Computed values

formula  symmetry  case  functional  remark  result  lab value
AuHS  Aem2  sheet, 3 layers  vdW-DF3-opt2  -  cleavage energy 0.36 J/m2  -
WPd3  -  (100)-cut slab, ~9 Å thick ({0001} of the parent hexagonal lattice), outermost Pd replaced by Ni  r2SCAN  -  density of states within about 0.2 eV of the Fermi level 0.827 states/eV per atom  -
hexagonal Hf4ZnN2S  P-6m2  neutral N interstitial, 32-atom simulation cell, with respect to the elemental phases  HSE06  doubtful: it includes the strain energy of another functional's geometry  formation energy -0.64 eV  -
CeNiAl4  Cmcm  -  r2SCAN  -  volume 17.4 Å³/atom  volume 18.17 Å³/atom (diffraction)
IrPTe  -  (100) film, about 10 Å thick (on the ordered crystal's own axes), with Se for the outermost Te  PBEsol  -  density of states within about 0.2 eV of the Fermi level 0.458 states/eV per atom  -
hexagonal Hf4C2AsTe  P-6m2  (11-20) surface plane, film 3.4 angstroms in thickness  r2SCAN  -  calculated band gap 0.00 eV  -
monoclinic GaAl4P2Sb3  Cm  (010) surface plane, film 8.3 angstroms in thickness  HSE06  -  surface energy 0.64 J/m2  -
tetragonal dizirconium silicide (Zr2Si)  I4/mmm  (100) surface plane, film 3.9 angstroms in thickness  HSE06  -  work function 3.45 eV  -